Simulation summary

r2SCAN gives MnNiAl2 (I4/mmm) a net moment of 0.00 μB/atom. In experiments on Ni0.5Mn0.5Al (alloy, Pm-3m), the saturation moment per atom is 0.385 μB (4 K, vibrating sample magnetometry). r2SCAN predicts that ordered ZnTe0.2S0.8 (I-4m2) has a net moment of 0.00 μB/atom. r2SCAN+rVV10 predicts that Sr2PdO3 (Immm) has a net moment of 0.00 μB/atom. r2SCAN gives Sc2Fe3Ir (R-3m) a net moment of 1.10 μB/atom. r2SCAN+U predicts that ordered W0.5Mo0.5O2 (Cmmm) has a net moment of 0.67 μB/atom. r2SCAN predicts that Fe4O5 (Cmcm) (remark: the magnetic order is undecided) has a net moment of 0.49 μB/atom. r2SCAN predicts that Mn2Co (I4/mmm) has a net moment of 0.00 μB/atom. r2SCAN+U predicts that Mg4VO5 (C2/m) has a net moment of 0.00 μB/atom. r2SCAN gives TaNi4Ir (F-43m) a net moment of 0.27 μB/atom. r2SCAN+U gives Fe2Ge3O8 (C2/m) a net moment of 0.00 μB/atom. r2SCAN predicts that Ba3Gd2O7 (I4/mmm) (remark: the magnetic order is undecided) has a net moment of 1.00 μB/atom. r2SCAN gives Mg5TeS4 (I4/mmm) a net moment of 0.00 μB/atom. r2SCAN gives HfAl2 (I41/amd) a net moment of 0.00 μB/atom. r2SCAN predicts that ZrNi3Ga2 (P63/mmc) (remark: the magnetic order is undecided) has a net moment of 0.00 μB/atom. r2SCAN predicts that Sr2Ir5B4 (Fmmm) has a net moment of 0.00 μB/atom. r2SCAN predicts that BaMg2Si2O7 (C2/c) has a net moment of 0.00 μB/atom. r2SCAN predicts that ordered CoGa0.5Al0.5 (Fm-3m) has a net moment of 0.00 μB/atom. r2SCAN predicts that CaHgZn2S4 (I-42m) has a net moment of 0.00 μB/atom. r2SCAN gives MgCoGa (P4122) a net moment of 0.42 μB/atom. r2SCAN+rVV10 gives ordered SnSe0.5S0.5 (P21/m) a net moment of 0.00 μB/atom. r2SCAN gives rhombohedral BiAlO3 a net moment of 0.00 μB/atom. r2SCAN gives Cs2ZrBi2 (Ibam) a net moment of 0.00 μB/atom. r2SCAN+U gives SrLaFeO4 (I4mm) a net moment of 0.00 μB/atom. r2SCAN gives CeScSi-type TbTiGe (remark: 4f moments left out) a net moment of 0.63 μB/atom. r2SCAN+rVV10 gives BaHgS2 (Pmc21) a net moment of 0.00 μB/atom. r2SCAN gives LiIrF5 (C2/c) a net moment of 0.00 μB/atom. r2SCAN predicts that CaSbF5 (Pbcm) has a net moment of 0.00 μB/atom. r2SCAN gives La3In5TaO14 (P321) a net moment of 0.00 μB/atom. r2SCAN+U predicts that K3FeO3 (C2/m) has a net moment of 0.00 μB/atom. r2SCAN predicts that HfSi2 (P6422) has a net moment of 0.00 μB/atom. HSEsol gives Mg5TeSe4 (I-4m2) a net moment of 0.00 μB/atom. r2SCAN predicts that RuB (P-6m2) has a net moment of 0.00 μB/atom.